Calculated properties

PBEsol run on V5Ge3 (P63/mcm), -1% uniaxial strain along [1-100] finished: atomic volume = 13.7 Å³ per atom; vs experiment: unstrained V5Ge3 (P63/mcm): volume 14.23 Å³/atom (diffraction)
rev-vdW-DF2 run on PdS₂Cl₆ (P1̄) finished: atomic volume = 25.0 Å³ per atom
r2SCAN run on NaCl-type cupric oxide finished: atomic volume = 9.2 Å³ per atom; vs experiment: CuO (C2/c): volume 9.85 Å³/atom (diffraction)
revTPSS run on Mn₂WNb (Fm3̄m) finished: atomic volume = 13.5 Å³ per atom
PET-MAD-S 1.6+D3(BJ) (machine-learned potential) run on orpiment (arsenic trisulfide) finished: atomic volume = 23.7 Å³ per atom; vs experiment: volume 23.38 Å³/atom (diffraction)
PBEsol run on DyAgCu4 (F-43m), +2% biaxial strain in the (111) plane finished: atomic volume = 14.8 Å³ per atom
PET-OMAD-S (machine-learned potential) run on AlGa₂B₂P₅ (R3m), [0001] axis strained uniaxially by +2% finished: atomic volume = 16.7 Å³ per atom
vdW-DF run on niobium pentafluoride (P4/n), under 4.5 GPa pressure finished: atomic volume = 12.7 Å³ per atom; vs experiment: NbF5 (C2/m) at ambient pressure: volume 14.72 Å³/atom (diffraction)